First-principles data

When Rh3V (Pm-3m) is measured, the volume is 13.55 Å³/atom (diffraction). With PBEsol, we obtain for L12 Rh₃V a volume of 13 Å³ per atom. With r2SCAN, we obtain for MoV₃O₆ (R3) (remark: doubtful) a volume of 10 Å³ per atom. With PET-OMat-S (machine-learned potential), we obtain for NiCoPtSi₆ (Imm2) a bulk modulus of 163 GPa. With PBEsol, we obtain for BaO₆BrCl (Cc) ((010) plane strained biaxially by +0.8%) (remark: doubtful) a hole mass (harmonic mean over directions) of 6.051 m_e. With PBEsol, we obtain for a freestanding sheet of platinum ditelluride (PtTe₂) an electron affinity of 4.1 eV. With MACE-MPA-0 (machine-learned potential), we obtain for CoRu (Pm-3m) a volume of 13 Å³ per atom. Experiment gives unstrained Li2O (Fm-3m) a volume of 8.23 Å³/atom (diffraction). With r2SCAN, we obtain for Li2O (Fm-3m) (-2% biaxial strain in the (111) plane) a volume of 8 Å³ per atom. With PBEsol, we obtain for Ti₃CaSr₂O₉ (P4/mmm) (pressure: 3 GPa) (remark: doubtful) a hole mass (harmonic mean over directions) of 1.115 m_e. Calculations on MgRuP2 (R3m) with PBEsol yield a density of states within about 0.2 eV of the Fermi level of 0.818 states/eV per atom and a mean Fermi velocity of 3.539 10⁵ m/s. With revPBE+D3(BJ), we obtain for a freestanding sheet of O₃Br a theoretical smallest direct gap of 0.753 eV. As measured, Sn (α (gray tin)) at ambient pressure has a band gap of 0.0 eV. Calculations on hexagonal close-packed tin (pressure: 3 GPa) with BLYP yield a theoretical band gap of 0.0 eV. With PBE+D3(BJ), we obtain for gamma-germanium(IV) nitride (+1.5% biaxial strain parallel to (001), zero out-of-plane strain) an energy relative to the unstrained cell of 7.083 meV/atom and a mean in-plane stress, positive in tension of 7.300 GPa. Calculations on Ga3LuO6 (R3) with MACE-MPA-0 (machine-learned potential) yield a formation energy of -2.4 eV per atom. With PBEsol, we obtain for H2CdGeO4 (Pm) an electron effective mass of 0.25 electron masses. With r2SCAN, we obtain for a freestanding sheet of SnGeS₂Se₂ (uniaxial ε = +2% along the shortest lattice translation) a transverse strain in the plane of -0.540 %. Measurements on unstrained K2PdCl4 (P4/mmm) find an optical gap of 1.83 eV (single crystal, 8 K, optical absorption). Calculations on potassium tetrachloropalladate (K₂PdCl₄) (P4/mmm) ((001) plane strained biaxially by +1.5%) with LDA yield a theoretical band gap of 1.3 eV. Calculations on niobium phosphide (NbP) (I4₁md) (-3% uniaxial deformation along [110]) with WC yield an energy relative to the unstrained cell of 17.66 meV/atom and a uniaxial stress, positive in tension of -12.25 GPa. In the lab, Sc2O3 (Ia-3) shows a volume of 11.96 Å³/atom (diffraction). With PBEsol, we obtain for scandia (Sc₂O₃) (R3̄c) a volume of 12 Å³ per atom. With PBEsol, we obtain for TiCuKN₂ (P4̄m2) ((001) plane strained biaxially by +0.5%) a lattice constant a of 3.577 Å, a lattice constant c of 6.128 Å, a density of 3.780 g/cm³, a mean distance to the nearest neighbour of 2.170 Å, a shortest distance from Cu to its first shell of neighbours of 2.017 Å and a longest distance from Cu to its first shell of neighbours of 2.017 Å. With PET-OMat-S (machine-learned potential), we obtain for AlGaLi₂O₄ (C2/m) a volume of 9 Å³ per atom. With PBEsol, we obtain for BiPtLu (P4̄3m) a density of 12.87 g/cm³, a mean distance to the nearest neighbour of 2.848 Å and a lattice constant a of 6.686 Å. Calculations on Sn₂In₂Pd (I4mm) with PET-OMAD-S (machine-learned potential) yield a formation energy of -0.2 eV per atom. With PBEsol, we obtain for TlCr₂ (I4/mmm) ((001) plane strained biaxially by -3%) a lattice constant a of 2.942 Å, a lattice constant c of 10.06 Å, a density of 11.76 g/cm³, a mean distance to the nearest neighbour of 2.517 Å, a shortest distance from Cr to its first shell of neighbours of 2.340 Å and a longest distance from Cr to its first shell of neighbours of 2.340 Å. With PBE, we obtain for TiPbS₃ (Amm2) an electron effective mass of 0.66 electron masses.